First-principles data

Calculations on B1 SrO with optB88-vdW yield an incompressibility of 92 GPa. In the lab, SrO (Fm-3m) shows a bulk modulus of 91.21 GPa (rock salt, single crystal, 298 K, adiabatic, ultrasonic pulse).

Calculations on TiOBr (space group Pmmn) with optB86b-vdW yield a ΔEf of -2.25 eV per atom.

With r2SCANh, we obtain for rock-salt LiBr (space group Fm-3m) a ΔEf of -1.77 eV per atom. In experiments on LiBr (Fm-3m), the formation enthalpy is -350 kJ/mol (cubic).

Calculations on ScNi2 (space group Fd-3m) with r2SCAN0 yield an a-axis length of 6.911 Å. Measurements on ScNi2 (Fd-3m) find a = 6.926 Å (C15 Cu2Mg type).

Calculations on NaYbS2 (space group R-3m) with r2SCAN+D3 yield a mean atomic volume of 21.5 Å3/atom. Experiment gives it a volume of 21.68 Å³/atom (293 K, diffraction).

With PBE0, we obtain for Li2GeO3 (space group Cmc21) an a-axis length of 9.601 Å, a b-axis lattice constant of 5.461 Å and a length of lattice vector c of 4.859 Å. Measurements on it find a = 9.634, b = 5.481, c = 4.843 Å (diffraction, on the paper's own axes).

With PBE0, we obtain for olivine Tm2ZnS4 a ΔEf of -1.94 eV per atom.

With BEEF-vdW, we obtain for rock-salt TiN a longitudinal acoustic velocity (vL) of 9.86 km s⁻¹, a shear wave velocity of 5.87 km s⁻¹ and a Debye temperature θD of 908 K. Measurements on TiN (Fm-3m) find a longitudinal speed of sound of 9.4 km/s (Brillouin scattering), a transverse speed of sound of 5.72 km/s (Brillouin scattering) and a Debye temperature of 650 K.